DFT results

| compound | space group | system | measured | theory | calculated band gap [eV] |
|---|---|---|---|---|---|
| hafnium(IV) oxide | P-3m1 | - | HfO2 (monoclinic, P21/c): band gap 5.8 eV | HSE06 hybrid DFT | 6.15 |
| AlPb2BiO6 | Fm-3m | - | - | HSEsol | 1.04 |
| magnesium germanium nitride | P3m1 | at 8 GPa | MgGeN2 (Pna21): band gap 4.28 eV (film, optical transmittance) | GW (G₀W₀@PBE) | 1.72 |
| InGaP2 | P3m1 | -1.6% uniaxial strain along [0001] | unstrained Ga0.5In0.5P (alloy, F-43m): band gap 1.9 eV (298 K, direct, random alloy (disordered Ga/In)) | PBE0@PBE | 2.04 |